According to DFT (LDA), cubic Bi1 Ca6 N2 Pb1 (#225) has a bulk elastic modulus of 60 GPa.

According to DFT (r2SCAN), cubic perovskite KCdF$_3$ has a bulk elastic modulus of 66 GPa.

At the DFT (PBEsol) level, cubic Rh1 Ru1 Zn2 (#225) shows a bulk elastic modulus of 204 GPa.

According to PET-OMAD-S (machine-learned potential), trigonal Cu1 Pt1 Sn2 (#164) has a bulk elastic modulus of 103 GPa.

At the MACE-MPA-0+D3(BJ) (machine-learned potential) level, trigonal Ga1 In2 Sb4 Sc1 (#156) shows a bulk elastic modulus of 46 GPa.

At the SevenNet-0 (machine-learned potential) level, tetragonal Mo2 Nb1 (#139) shows a bulk elastic modulus of 223 GPa.

According to SevenNet-0 (machine-learned potential), tetragonal C1 N1 Nb2 (#123) has a bulk elastic modulus of 311 GPa.

According to optB88-vdW, rhombohedral ordered SnSe$_{0.5}$Te$_{0.5}$ (#166) has a bulk elastic modulus of 46 GPa.

According to SevenNet-l3i5 (machine-learned potential), Ti3V3Al2C4 (P3m1) has a bulk elastic modulus of 158 GPa.

According to PET-MAD-S 1.6+D3(BJ) (machine-learned potential), In2GaAlAs4 (Pmm2) (on the lattice of In2GaAlSb4) has a bulk elastic modulus of 22 GPa.

According to PET-OMAD-S+D3(BJ) (machine-learned potential), rhombohedral ordered In$_{0.5}$Ga$_{0.5}$Se (#160) has a bulk elastic modulus of 36 GPa.

According to PET-OMAD-S+D3(BJ) (machine-learned potential), rhombohedral As7 Ga3 In4 (#160) (R3m order with 29% unlike pairs) has a bulk elastic modulus of 62 GPa.

According to MACE-MPA-0 (machine-learned potential), monoclinic ordered In$_{0.75}$Ga$_{0.25}$Sb (#8) has a bulk elastic modulus of 42 GPa.

According to PET-OMat-S (machine-learned potential), Hf3TiNb2N6 (P-3m1) has a bulk elastic modulus of 265 GPa.

At the rev-vdW-DF2 level, hexagonal Re1 Te4 W1 (#187) shows a bulk elastic modulus of 33 GPa.

At the DFT (PBE) level, α-WO$_3$ (#129) shows a bulk elastic modulus of 151 GPa. Experiment gives WO3 (P21/c) a bulk modulus of 27 GPa.

According to rigid-ion Morse (force field), Ba2ZrSnO6 (P4/mmm) has a bulk elastic modulus of 167 GPa.

At the PET-OMat-S (machine-learned potential) level, MnFe2Ni3 (Pmma) shows a bulk elastic modulus of 109 GPa.

At the SevenNet-l3i5 (machine-learned potential) level, monoclinic Au7 O4 Tl1 (#12) shows a bulk elastic modulus of 57 GPa.

At the optB86b-vdW level, romarchite (SnO) shows a bulk elastic modulus of 43 GPa. In the lab, SnO (P4/nmm) shows a bulk modulus of 35 GPa (powder, energy-dispersive X-ray diffraction under pressure).

According to SevenNet-0 (machine-learned potential), monoclinic Al1 Cu2 O4 Sc1 (#10) has a bulk elastic modulus of 138 GPa.

According to PET-OMat-S (machine-learned potential), hexagonal C1 Ta1 (#187) (on the lattice of TaN) has a bulk elastic modulus of 346 GPa. In experiments on unstrained C1 Ta1 (Fm-3m), the bulk modulus is 344 GPa (room-temperature experiment of Brown et al. 1966).

At the MACE-MPA-0 (machine-learned potential) level, ScSi2TaO8 (I-4m2) shows a bulk elastic modulus of 206 GPa.

At the optB88-vdW level, hexagonal ordered In$_{0.5}$Ga$_{0.5}$Se$_{0.5}$Te$_{0.5}$ (#187) shows a bulk elastic modulus of 26 GPa.

At the DFT (PBE) level, Pd (Fm-3m) shows a bulk elastic modulus of 167 GPa. As measured, Pd (Fm-3m) has a bulk modulus of 181 GPa (fcc).

At the Stillinger-Weber (force field) level, Zn7HgSe6Te2 (Amm2) shows a bulk elastic modulus of 69 GPa.

According to MACE-MPA-0 (machine-learned potential), Sc5PtSb3 (P63/mcm) has a bulk elastic modulus of 73 GPa.

According to DFT (PBEsol), tetragonal Co1 La2 O4 (#139) has a bulk elastic modulus of 167 GPa.

According to MACE-MPA-0 (machine-learned potential), TaZrN2 (P-6) has a bulk elastic modulus of 222 GPa.

At the PET-OMat-S (machine-learned potential) level, HfZrS4 (I-4m2) shows a bulk elastic modulus of 54 GPa.

At the DFT (r2SCAN) level, HgS (P63mc) shows a bulk elastic modulus of 58 GPa. When HgS (α (cinnabar), P3121) is measured, the bulk modulus is 19.4 GPa (298 K).

At the DFT (PBE) level, hexagonal As3 Ga2 In1 (#186) shows a bulk elastic modulus of 55 GPa.